Simulation summary

PBEsol+SOC gives hexagonal Mo$_3$Rh$_2$Ni in P$\bar{6}$m2 a near-Fermi-level density of states (DOS, window half-width ≈ 0.2 eV) of 0.947 states/eV per atom.
HSE06 predicts that cubic YCo$_4$Ga in F$\bar{4}$3m has a volume of 15 A^3/atom.
HSEsol predicts that monoclinic Ba$_2$BiTaO$_6$ (+2% strain along [001], no Poisson relaxation) has a computed lowest direct bandgap of 3.441 eV. In experiments on Ba2BiTaO6 (R-3), the band gap is 3.2 eV (film, 40 nm, optical absorption).
r2SCAN gives tetragonal Ga$_2$Se$_2$Te in I4$_1$md (uniaxial strain ε = +0.5% along [001]) a mean transverse normal strain of -0.080 %.
DD-RSH-CAM predicts that orthorhombic BeCd$_2$O$_3$ in Imm2 has a computed lowest direct bandgap of 2.917 eV.
HSE06 predicts that monoclinic LuNbSe$_4$ in C2/c has a computed lowest direct bandgap of 0.665 eV.
HISS gives tetragonal MnGaSi in I4/mmm ((001)-plane biaxial strain: +2%) a volume of 13 A^3/atom.
PET-OMat-S (machine-learned potential) predicts that NbPt2 in I4/mmm has an isotropic shear modulus μ (Hill approximation) of 67.25 GPa, a Hill Young's modulus E$_H$ of 183.6 GPa, a c$_{11}$ of 266.4 GPa, a c$_{12}$ of 239.9 GPa, a c$_{13}$ of 153.8 GPa and a c$_{33}$ of 414.2 GPa.
PET-OMat-S (machine-learned potential) predicts that monoclinic gallium(III) selenide ((010)-plane biaxial strain: +3%) has a strain energy E$_s$ of 10.17 meV per atom and a mean in-plane stress (negative in compression) of 1.937 GPa.
r2SCAN predicts that monoclinic Ge$_2$Si$_3$C$_3$ in Pm has a near-Fermi-level density of states (DOS, window half-width ≈ 0.2 eV) of 0.162 states/eV per atom.
PBEsol predicts that orthorhombic PdP$_2$O$_6$ in Pmna has a volume of 14 A^3/atom. Measurements on PdP2O6 (Pmna) find a volume of 13.41 Å³/atom (diffraction).
HSE06 predicts that Cd4Bi in P-3m1 has a near-Fermi-level density of states (DOS, window half-width ≈ 0.2 eV) of 0.350 states/eV per atom.
LDA predicts that tetragonal YFe$_2$Ga$_2$C in P4/mmm ((001)-plane biaxial strain: +1.5%) has a volume of 13 A^3/atom.
PBEsol gives PtPdNi2Si2 in P4mm (remark: without LO-TO splitting) an ω$_{max}$(Γ) of 446 cm⁻¹.
rSCAN predicts that Cr3MnSn2 in P4mm has a volume of 14 A^3/atom.
HSE06 predicts that orthorhombic HfMoSi$_4$C$_6$ in Pmm2 has a computed bandgap energy of 0.0 eV.